Computed values

SevenNet-l3i5 (machine-learned potential) gives cubic Cs$_2$CuPbF$_6$ [Fm-3m] (constrained to the Cs$_2$AgPbF$_6$ lattice) (remark: without LO-TO splitting) a highest-frequency Γ mode without LO–TO splitting of 337 cm⁻¹.
r²SCAN+D3(BJ) predicts that α-Bi$_2$SeO$_5$ (ε$_{biax}$ = +1.5% in the (001) plane) has an a of 11.53 Å, a b-axis length of 16.51 Å, a lattice parameter c of 5.436 Å, a D$_{calc}$ of 7.406 g/cm3, a mean nearest-neighbor separation of 1.929 Å and a minimum first-shell distance around Se of 1.696 Å. Measurements on Bi2SeO5 (Aem2) find a = 11.425, b = 16.244, c = 5.487 Å (293 K, diffraction, on the paper's own axes).
GGA-PBEsol predicts that hexagonal TiAg$_3$ [P6$_3$/mmc] (ε$_{biax}$ = -2% in the (0001) plane) has an average volume per atom of 16.2 A^3/atom.
r2SCAN meta-GGA gives monoclinic SnPbCd$_2$SeTe$_3$ [Pm] a computed electronic band gap of 0.93 eV.
HSE06 hybrid DFT gives hexagonal ZrP [P63/mmc] a computed electronic band gap of 0.00 eV.
PET-MAD-S 1.6 (machine-learned potential) gives cubic CaYIr$_4$ [F-43m] a polycrystalline shear modulus in the Voigt-Reuss-Hill approximation of 69.86 GPa, an isotropic Young's modulus in the Voigt–Reuss–Hill (VRH) scheme of 185.6 GPa, an elastic stiffness coefficient c$_{11}$ of 252.2 GPa, an elastic stiffness coefficient c$_{12}$ of 144.0 GPa, an elastic stiffness coefficient c$_{44}$ of 82.89 GPa and a ν (Hill average) of 0.328.
vdW-DF3-opt2 gives trigonal AlB$_2$N$_2$P [P3m1] an average volume per atom of 10.4 A^3/atom.
SevenNet-0 (machine-learned potential) predicts that tetragonal Co$_2$Ni$_3$Ag [P4/mmm] has a formation enthalpy of 0.14 eV/atom.
GGA-PBEsol gives orthorhombic Ag$_2$InGaO$_4$ [Pnnm] a Debye characteristic temperature from elastic data of 330.1 K.
r2SCAN meta-GGA predicts that rhombohedral HgZn$_4$SeTe$_4$ [R3m] has a formation enthalpy of -0.51 eV/atom.
GFN1-xTB (tight binding) predicts that orthorhombic InAl$_4$P$_3$As$_2$ [Imm2] (remark: without LO-TO splitting) has a highest-frequency Γ mode without LO–TO splitting of 412 cm⁻¹.
rSCAN predicts that Tl2Se [P-3m1] (on the lattice of In2Se) (remark: doubtful) has a mean Fermi velocity ⟨v$_F$⟩ of 8.055 10⁵ m/s.